G0W0+BSE run on gallium orthotantalate (GaTaO₄) (Cmmm), [100] axis strained uniaxially by +2% finished: binding energy E_bind of the lowest momentum-direct exciton = 0.444 eV, refractive index n at 589 nm with electron-hole interaction = 2.250
r²SCAN+SOC run on Ta3Nb2 (I4/mmm) finished: density of states within about 0.2 eV of the Fermi energy = 1.423 states/eV per atom
r2SCAN run on Co2GaGe (Fm-3m), +4.5% biaxial strain in the (001) plane finished: lowest ω_opt(Γ) (< 0 if imaginary) = 137.3 cm^-1
rev-vdW-DF2 run on barium calcium tungsten oxide (Ba₂CaWO₆) (C2/m), [001] axis strained uniaxially by +2% finished: volume per atom = 15.2 Å3/atom; vs experimental value: unstrained Ba2CaWO6 (I4/m): volume = 14.76 Å³/atom (diffraction)
r2SCAN run on HfGe₃O₈ (C2/m) finished: computed bandgap energy = 2.77 eV
SevenNet-l3i5 (machine-learned potential) run on CuAl2-type AgIn₂ (remark: without LO-TO splitting) finished: highest-frequency Γ mode without LO–TO splitting = 120 cm^-1
r2SCAN run on SrFeIrP₂ (I-4m2) (remark: without LO-TO splitting) finished: highest-frequency Γ mode without LO–TO splitting = 409 cm^-1
LAK run on platinum (Pt) finished: volume per atom = 16.1 Å3/atom; vs experimental value: volume = 15.08 Å³/atom (diffraction)
LDA+SOC run on ZrRh₂Ni (P4/mmm) finished: computed bandgap energy = 0.00 eV
HSE06 run on dicopper tin trisulfide (Cu₂SnS₃) (Imm2) (remark: doubtful) finished: computed direct band gap = 0.597 eV
SG4 run on Pb₃CdSnTe₅ (R3m) (remark: doubtful: the gap is so narrow that the bands may be inverted) finished: me* = 0.11 m_0
PET-MAD-S 1.6+D3(BJ) (machine-learned potential) run on RbLiCdS₂ (I-4m2) (remark: without LO-TO splitting) finished: highest-frequency Γ mode without LO–TO splitting = 342 cm^-1
r²SCAN+D3(BJ) run on Ag₂GaBSe₂S₂ (C2) finished: me* = 0.18 m_0
LDA run on NbPtMo₂Se₈ (Pmm2) finished: density of states within about 0.4 eV of the Fermi energy = 0.562 states/eV per atom
r2SCAN run on gallium monosulfide (GaS) (Pnnm), [100] axis strained uniaxially by +2% finished: unit-cell edge length a = 5.585 angstrom, unit-cell edge length b = 9.048 angstrom, c-axis length = 3.649 angstrom, crystallographic density Dx = 3.666 g/cc, average distance from each atom to its closest neighbor = 2.317 angstrom, smallest first-neighbour distance of sulfur = 2.317 angstrom; vs experimental value: unstrained GaS (P63/mmc): density = 3.86 g/cm³ (298 K)
r2SCAN run on In3Ga2Bi2 (C2/m) (remark: doubtful: it relaxed to a cell whose proportions differ from the given one's by over 8%) finished: computed bandgap energy = 0.00 eV
WC run on Mo3Bi (Pm-3n) finished: ΔEf = 0.52 eV atom⁻¹
HSEsol run on Ru₅Ge (P2/m) finished: computed bandgap energy = 0.00 eV
HSE06 run on Y₃AlO (Pm-3m) finished: bulk elastic modulus = 88 GPa
HSE06 run on Ag₃Ga (Pm-3m), -0.8% (111) biaxial strain finished: density of states within about 0.2 eV of the Fermi energy = 0.278 states/eV per atom, average vF = 12.91 10⁵ m/s, strain energy = 1.152 meV/atom, average in-plane stress (tensile positive) = -1.385 GPa
HSE06 run on Y6NbO12 (R-3) finished: volume per atom = 13.4 Å3/atom
B1WC run on MgAg₂GeSe₄ (I-4), [100] axis strained uniaxially by -0.8% finished: computed bandgap energy = 1.53 eV
SCAN run on CrIr₃ (Pm-3m) finished: net spin moment = 0.36 μB/atom
r2SCAN run on GaAl3AsSb3 (R3m), -1.5% uniaxial strain along [1-100] finished: strain energy = 1.801 meV/atom, σ_uniaxial (tensile > 0) = -1.389 GPa
MACE-MPA-0 (machine-learned potential) run on ScBiO4 (P2/c) finished: polycrystalline shear modulus in the Voigt-Reuss-Hill approximation = 61.00 GPa, Young's modulus E in the Hill approximation = 159.4 GPa, highest phonon frequency at q = 0 for the cell used in the calculation = 594.2 cm^-1, Poisson's ratio (Hill) = 0.306, longitudinal sound velocity vl (polycrystalline) = 5.742 km/s, polycrystalline transverse sound velocity = 3.033 km/s
PBEsol run on LiTaIrAl (F-43m), at 8 GPa finished: computed bandgap energy = 0.36 eV
PBEsol run on CaLa₂Hg₃ (P4/mmm) finished: volume per atom = 27.6 Å3/atom
r²SCAN+rVV10+SOC run on TaW₂Ti (C2/m) finished: density of states within about 0.2 eV of the Fermi energy = 1.045 states/eV per atom, average vF = 4.424 10⁵ m/s
r2SCAN run on Ti₃Mo (Immm) (remark: without LO-TO splitting) finished: highest-frequency Γ mode without LO–TO splitting = 241 cm^-1
r2SCAN run on TaWB (Cmcm) finished: ΔEf = -0.59 eV atom⁻¹
HISS run on Ta₄CO (C2/m), same cell size and shape as Ta₄CN finished: computed bandgap energy = 0.00 eV
r2SCAN run on Co6N (P-31m) finished: crystallographic density Dx = 8.496 g/cc, average distance from each atom to its closest neighbor = 1.895 angstrom, unit-cell edge length a = 4.459 angstrom, c-axis length = 4.173 angstrom, mean first-shell distance ⟨R⟩ for the Co site = 1.895 angstrom